{"formula": "MnPt₂Cu", "sg": "P4/mmm", "xc": "r²SCAN", "mean atomic volume [Å3/atom]": 14.1}
{"formula": "La₅Se₅S₂", "sg": "C2/m", "xc": "PBEsol", "mean atomic volume [Å3/atom]": 28.1}
{"formula": "Ca₃Co₂Ge₃O₁₂", "sg": "Ia3̄d", "xc": "r²SCAN+U", "mean atomic volume [Å3/atom]": 11.6}
{"formula": "CdSb₂O₆", "sg": "P321", "xc": "r²SCAN", "mean atomic volume [Å3/atom]": 12.4}
{"formula": "Tl₂Ga₂Se₃S", "sg": "C2/c", "xc": "r²SCAN", "mean atomic volume [Å3/atom]": 27.9}
{"formula": "LiCuSi2B12", "sg": "Cc", "xc": "r²SCAN", "mean atomic volume [Å3/atom]": 8.8}
{"formula": "CuVO₃", "sg": "R3c", "xc": "r²SCAN+U", "mean atomic volume [Å3/atom]": 10.0}
{"formula": "W32Mo2N35", "sg": "Cmmm", "xc": "r²SCAN", "mean atomic volume [Å3/atom]": 11.5}
{"formula": "Hf2Ti6N8Te", "sg": "I4/mmm", "xc": "r²SCAN", "mean atomic volume [Å3/atom]": 11.5}
{"formula": "Li2CaTiO4", "sg": "I-42m", "xc": "r²SCAN", "mean atomic volume [Å3/atom]": 11.1}
{"formula": "PbMg₃Ti₄O₁₂", "sg": "R3̄", "xc": "r²SCAN", "mean atomic volume [Å3/atom]": 11.8}
{"formula": "YPdSb", "sg": "P6₃mc", "xc": "r²SCAN+rVV10", "mean atomic volume [Å3/atom]": 22.2}
{"formula": "CsMoSb", "sg": "P63/m", "xc": "r²SCAN+rVV10", "mean atomic volume [Å3/atom]": 35.5}
{"formula": "Cu₉O₁₀", "sg": "P1̄", "xc": "r²SCAN+U+rVV10", "mean atomic volume [Å3/atom]": 10.6}
{"formula": "Rh₂Sb", "sg": "Fm3̄m", "xc": "r²SCAN", "mean atomic volume [Å3/atom]": 18.0, "measured": "Rh2Sb (Pnma): volume = 15.89 Å³/atom (diffraction)"}
{"formula": "CaCdTeO₅", "sg": "C2", "xc": "r²SCAN", "mean atomic volume [Å3/atom]": 13.0}
{"formula": "HgCdSi2As4", "sg": "Pc", "xc": "r²SCAN", "mean atomic volume [Å3/atom]": 24.1}
{"formula": "orthorhombic BiSbSe₃", "xc": "optB86b-vdW", "mean atomic volume [Å3/atom]": 27.7}
{"formula": "Mn6ZnB6", "sg": "Cmmm", "xc": "PBEsol", "mean atomic volume [Å3/atom]": 8.4}
{"formula": "YSc3O6", "sg": "P21/m", "xc": "r²SCAN", "mean atomic volume [Å3/atom]": 11.5}
{"formula": "Ti2BO", "sg": "Pmmm", "xc": "r²SCAN", "mean atomic volume [Å3/atom]": 10.0}
{"formula": "KLiTa₄Te₃", "sg": "Cmcm", "xc": "r²SCAN", "mean atomic volume [Å3/atom]": 24.6}
{"formula": "Pd₁₁Se₁₀", "sg": "P4/mmm", "xc": "PBEsol", "mean atomic volume [Å3/atom]": 18.5}
{"formula": "KC₂PO₄N₄H₆", "sg": "Fdd2", "xc": "r²SCAN", "mean atomic volume [Å3/atom]": 10.1}
{"formula": "Sr₃SnO", "sg": "P6₃/mmc", "xc": "HSE06", "mean atomic volume [Å3/atom]": 28.0}
{"formula": "NiAl2O", "sg": "P-4m2", "xc": "r²SCAN", "mean atomic volume [Å3/atom]": 12.3}
{"formula": "Sr3Cr2Ge3O12", "sg": "Ia-3d", "xc": "r²SCAN+rVV10", "mean atomic volume [Å3/atom]": 12.3}
{"formula": "EuZn7Ni8(CN)32", "sg": "I-42m", "xc": "HSEsol", "mean atomic volume [Å3/atom]": 18.4}
{"formula": "MgAl₃₀O₄₅", "sg": "R3", "xc": "r²SCAN", "mean atomic volume [Å3/atom]": 8.8}
{"formula": "Ca₂NiCoN₂", "sg": "P4₂/mnm", "xc": "r²SCAN", "mean atomic volume [Å3/atom]": 14.7}
{"formula": "PbIn₁₅Se₈S₁₆", "sg": "Pm", "xc": "HSEsol", "mean atomic volume [Å3/atom]": 30.5}
{"formula": "SiPSe", "sg": "P21", "xc": "r²SCAN+rVV10", "mean atomic volume [Å3/atom]": 23.6}